{"compound": "Ni₃V₂O₈", "space_group": "Cmce, No. 64", "method": "r²SCAN+U", "calculated E_gap [eV]": 2.83, "experiment": "band gap = 2.29 eV (Kagome staircase, single crystal, 300 K, optical absorption)"}
{"compound": "Mn₅Co₃B₃₂", "space_group": "P2/m, No. 10", "method": "DFT-r2SCAN", "remark": "the magnetic order is undecided", "net magnetization [μB/atom]": 0.11}
{"compound": "(100)-oriented CaSnTe₂ surface", "space_group": "Fd3̄m, No. 227", "method": "r²SCAN+rVV10", "surface energy [J/m^2]": 0.37}
{"compound": "YbGa₇Al₇SiAs₁₆", "space_group": "C2, No. 5", "method": "DFT-HSE06", "calculated E_gap [eV]": 0.94}
{"compound": "Li₂Mg₉HfW₄O₂₄", "space_group": "R3, No. 146", "method": "r²SCAN+U", "net magnetization [μB/atom]": 0.00}
{"compound": "SrMn₃InAl₇Te₁₆", "space_group": "P1, No. 1", "method": "DFT-HSE06", "calculated Eg (direct) [eV]": 2.19, "ρ_calc [g/cm^3]": 4.59, "formation energy with respect to competing phases [meV atom⁻¹]": 54}
{"compound": "Cs2TiW2TeO12", "space_group": "C2/m", "method": "DFT-HSE06", "calculated Eg (direct) [eV]": 3.99, "ρ_calc [g/cm^3]": 6.24, "formation energy with respect to competing phases [meV atom⁻¹]": -4}
{"compound": "Sc₆GeSe₅", "space_group": "C2/m, No. 12", "method": "DFT-HSE06", "calculated E_gap [eV]": 0.00}
{"compound": "Mn₂FeRh₃", "space_group": "P3̄m1, No. 164", "method": "DFT-r2SCAN", "volume [A^3/atom]": 13.8}
{"compound": "(0001)-oriented In₃Te₂ surface", "space_group": "R3̄m, No. 166", "method": "RPBE", "work function Φ [eV]": 3.97}
{"compound": "orthorhombic Gd₂TiO₅", "method": "DFT-HSE06", "calculated Eg (direct) [eV]": 5.25, "calculated band gap including spin-orbit coupling [eV]": 5.13}
{"compound": "(112)-oriented TaCoSi surface", "space_group": "Pnma, No. 62", "system": "spin polarization neglected", "method": "DFT-r2SCAN", "surface energy [J/m^2]": 2.77}
{"compound": "LaNiZn", "space_group": "P6̄2m, No. 189", "method": "r²SCAN, harmonic", "r2SCAN-calculated lowest optical vibrational frequency at Γ (minus sign for imaginary modes) [cm^-1]": 56, "highest q = 0 phonon frequency from the analytic part of the r2SCAN dynamical matrix [cm^-1]": 194, "minimum r2SCAN phonon frequency at cell-doubling zone-boundary points (negative if imaginary) [cm^-1]": 35, "r2SCAN most negative phonon frequency (0 if no imaginary modes) [cm^-1]": 0, "highest phonon frequency calculated with r2SCAN [cm^-1]": 202, "⟨ωph⟩ (r2SCAN) [cm^-1]": 105}
{"compound": "InNHF", "space_group": "Pmn2₁, No. 31", "method": "HSE06+D3", "calculated Eg (direct) [eV]": 2.38, "ρ_calc [g/cm^3]": 5.59}
{"compound": "RbNa₂VO₄", "space_group": "I4̄2m, No. 121", "method": "DFT-r2SCAN", "calculated Eg (direct) [eV]": 4.27}
{"compound": "(201)-oriented BeB₁₀C₄ surface", "space_group": "C2, No. 5", "method": "DFT-r2SCAN", "surface energy [J/m^2]": 2.76}
{"compound": "(210)-oriented TaRe surface", "space_group": "Pm3̄m, No. 221", "method": "DFT-r2SCAN", "surface energy [J/m^2]": 3.81}
{"compound": "MgGa₂Si(BO₃)₄", "space_group": "R3̄, No. 148", "method": "DFT-r2SCAN", "formation enthalpy [eV per atom]": -2.50}
{"compound": "ZnAlON", "space_group": "P2₁/c, No. 14", "system": "substitutional Be on the Al site", "method": "derived from HSE06, and from the study of a defect (r²SCAN, against HSE06's band edges, with one trapped carrier's self-interaction removed)", "depth of the dopant acceptor level from the nearest band edge [eV]": 1.60}
{"compound": "Sr(HS₂)(SH)", "space_group": "P2₁, No. 4", "method": "derived from HSE06, and from the study of self-trapping (r²SCAN+rVV10, with the carrier's self-interaction removed)", "calculated band gap minus the self-trapped hole level depth [eV]": 1.22}
{"compound": "(201)-oriented Pd₆Au₃H surface", "space_group": "Pmmn, No. 59", "method": "DFT-r2SCAN", "surface energy [J/m^2]": 1.36}
{"compound": "Co2Pt7", "space_group": "P63/mcm", "method": "DFT-r2SCAN", "remark": "the magnetic order is undecided", "highest magnetic moment on any atom [μB]": 2.34, "magnetization [T]": 0.59, "unsigned degree of spin polarisation at EF [%]": 35, "energy advantage of parallel spin alignment over the best alternative arrangement [meV per magnetic atom]": 6}
{"compound": "nine-layer rhombohedral BaRuO₃", "method": "DFT-PBEsol", "net magnetization [μB/atom]": 0.00, "experiment": "BaRuO3 (3C cubic perovskite, Pm-3m): saturation moment per atom = 0.16 μB"}
{"compound": "KY2AgO5", "space_group": "P4/mbm", "method": "DFT-r2SCAN", "net magnetization [μB/atom]": 0.00}